First-principles data

| formula | symmetry | method | V/N [Å³/atom] | expt. |
|---|---|---|---|---|
| Janus SnSSe | P3m1 | PET-OMat-S+D3(BJ) (machine-learned potential) | 24.3 | - |
| AgBiAsI | R3m | DFT-r2SCAN | 29.0 | - |
| Al2NP | R-3m | PET-OMAD-S (machine-learned potential) | 11.8 | - |
| α-Fe | - | EAM (force field) | 11.8 | volume = 11.70 Å³/atom (8 K, diffraction) |
| cobalt iridium nickel silicide (CoIr2Ni5Si8) | Pm | DFT-PBEsol | 12.4 | - |
| Ge2PBr | Pmn21 | rev-vdW-DF2 | 23.4 | - |
| In2SiGeO7 | Cm | SevenNet-l3i5+D3(BJ) (machine-learned potential) | 12.7 | - |
| lead silicide (PbSi9) | R3m | MACE-MPA-0 (machine-learned potential) | 22.2 | - |
| hexagonal close-packed Ni | - | ADP (force field) | 10.9 | Ni (Fm-3m): volume = 10.94 Å³/atom (diffraction) |
| Pb3BaHF7 | Amm2 | DFT-PBEsol | 17.6 | - |
| calcium zirconium oxide (CaZrO3) | I4/mcm | DFT-r2SCAN | 13.2 | CaZrO3 (Pm-3m): volume = 12.99 Å³/atom (diffraction) |
| cadmium titanium tin oxide (Cd2TiSnO6) | R3 | MACE-MPA-0+D3(BJ) (machine-learned potential) | 12.6 | - |